Calculated properties

With HSE12, we obtain for Sr2CuS3 (#71) an average DOS within approximately ±0.2 eV of the Fermi level of 0.085 states/eV per atom.
Calculations on AuCrS2 (#166) ((10-10) plane strained biaxially by +2%, remaining dimensions unchanged) with mBEEF yield a magnetic moment of 0.0 μB/atom.
Calculations on tetragonal PbO ((110) in-plane biaxial strain of -1.5%) with B3PW91 yield a calculated minimum vertical band gap of 3.581 eV. In experiments on unstrained PbO (P4/nmm), the smallest direct gap is 2.84 eV (300 K, optical absorption).
Calculations on BSi2As (#122) with Hartree-Fock yield an atomic volume of 17 Å³/atom.
With optB88-vdW, we obtain for Ba2GaNbO6 (#225) ((111) in-plane biaxial strain of +3%) an atomic volume of 14 Å³/atom.
Calculations on SnZnS2 (R3m) with LC-ωPBE yield a calculated band-gap energy of 5.8 eV.
With DFT (r2SCAN), we obtain for Hf2Ag (#139) an average DOS within approximately ±0.2 eV of the Fermi level of 0.363 states/eV per atom, an avg. Fermi velocity v_F of 5.028 10⁵ m/s, a direction-averaged Drude plasma frequency of 3.656 eV, an in-plane Drude plasma frequency of 3.764 eV, an unscreened plasma frequency along c of 3.428 eV and a product of resistivity and electron mean free path, averaged over directions of 21.14 10⁻¹⁶ Ω m².
With HLE17, we obtain for SrTiF5 (#15) a magnetic moment of 0.1 μB/atom.